Calculated properties

tetragonal lead monoxide by PBE+D3(BJ) => atomic volume 20.3 A^3/atom; vs experimental value: volume 19.84 Å³/atom (diffraction)
tantalum monoarsenide (TaAs) (No. 109), (100) surface plane, 3.4 Å film by DFT (LDA) => nearest-neighbor distance averaged over all atoms 2.496 Å, vertical distance between the film's topmost and bottommost nuclei 4.867 Å, closest atom–atom distance 2.456 Å
HfTi$_{5}$N$_{6}$ (No. 12), (100) surface plane, 4.5 Å film by DFT (LDA) => E$_{vac}$ − E$_{F}$ 3.64 eV
CuAu-type NaBi by r2SCAN+D4 => calculated bandgap energy 0.00 eV; vs experimental value: band gap 0 eV (a metal, no gap)
L10 NiFe, Cu replacing Ni, 25% Cu by DFT-PBE => density of electronic states g(E) within roughly 0.4 eV on either side of the Fermi level 0.794 states/eV per atom, spin polarization near the Fermi level -45.74 %, net spin magnetisation per cell 12.49 Bohr magnetons, largest local magnetic moment (spin contribution) 2.632 Bohr magnetons
ZnGeS3, 2D sheet by DFT (LDA) => density of electronic states g(E) within roughly 0.4 eV on either side of the Fermi level 0.257 states/eV per atom
Cu$_{2}$InAlO$_{4}$ (No. 164), neutral O-site vacancy (next to 1 Cu), 32-atom cell, from the pure elements by DFT-PBE (remark: doubtful: it includes the strain energy of another functional's geometry) => formation energy E$_{f}$ 3.13 eV
MgCd$_{2}$Zn$_{3}$O$_{6}$ (No. 8) by DFT-PBE => a 12.30 Å, cell length b 3.388 Å, cell length c 8.148 Å, crystallographic density D$_{x}$ 5.458 g/cm³, nearest-neighbor distance averaged over all atoms 2.031 Å, β (conventional cell) 104.2 degrees
t-lanthanum orthoniobate, neutral La-site vacancy, 24-atom cell by DFT-PBEsol => average outward relaxation of the first-neighbor shell around the defect 0.199 Å, maximum change in position of a host atom 0.413 Å
GaAlN$_{2}$ (No. 156), Fe replacing Ga (site 1 of 2), 1 in 8 by DFT-PBE => net spin magnetisation per cell 5 Bohr magnetons, largest local magnetic moment (spin contribution) 3.443 Bohr magnetons
InGaSe2 (R3m) by PBE+D3(BJ) => calculated bandgap energy 0.31 eV
SnSi$_{3}$C$_{4}$ (No. 156), (11$\bar{2}$0) surface plane, 8.0 Å film by hybrid DFT (HSE06) => IP 5.52 eV
zinc-blende SiGe, (110) surface plane, 9.9 Å film, hydrogen-capped by DFT (LDA) => calculated bandgap energy 1.04 eV; vs experimental value: Si0.5Ge0.5 (alloy, amorphous): optical gap 1.45 eV (film, hydrogenated a-Si,Ge:H, about 50 at.% Ge, glow discharge, Tauc plot)
cadmium hafnate (CdHfO$_{3}$) (No. 155), neutral O-site vacancy (2-fold site), 30-atom cell by HSE06@PBE => calculated largest gap near E$_{F}$ 1.808 eV, calculated energy gap between occupied and unoccupied states 1.808 eV
Nb4PBr (P4mm) by MACE-MPA-0 (machine-learned potential) => atomic volume 19.5 A^3/atom
LaY2Se3 (Immm) by AM05 => density of electronic states g(E) within roughly 0.4 eV on either side of the Fermi level 0.513 states/eV per atom
Sn$_{2}$SSe (No. 26) by HSE06@PBE => calculated direct gap E$_{g}$,dir 1.250 eV
Heusler LiAg$_{2}$Sn, neutral Sn-site vacancy, 32-atom cell by DFT-PBEsol (remark: doubtful) => density of electronic states g(E) within roughly 0.4 eV on either side of the Fermi level 0.284 states/eV per atom
CsRbNa$_{2}$Be$_{2}$F$_{8}$ (No. 143) by PBEsol+D3(BJ) => formation energy -3.01 eV/atom
Na4BrCl3 (Pm-3m) by hybrid DFT (HSE06) (remark: doubtful: it includes the strain energy of another functional's geometry) => NaCl–NaBr mixing energy (Fm$\bar{3}$m endmembers as reference) 9.478 meV/atom
Pd$_{4}$Se$_{5}$S$_{3}$ (No. 146) by DFT (r2SCAN) (remark: doubtful: the cell and its end members may not have kept one structure) => PdSe$_{2}$–PdS$_{2}$ mixing energy (Pa$\bar{3}$ endmembers as reference) 19.08 meV/atom
WNbSe$_{2}$Te$_{2}$ (No. 156) by optB88-vdW => density of electronic states g(E) within roughly 0.4 eV on either side of the Fermi level 0.469 states/eV per atom
Sb$_{2}$ScFeO$_{6}$ (No. 160) by hybrid DFT (HSE06) (remark: not the ground state) => calculated bandgap energy 3.61 eV
W$_{2}$S$_{3}$Se (No. 8), atomically thin sheet, 1 layer by HSE06@PBE => calculated bandgap energy 2.37 eV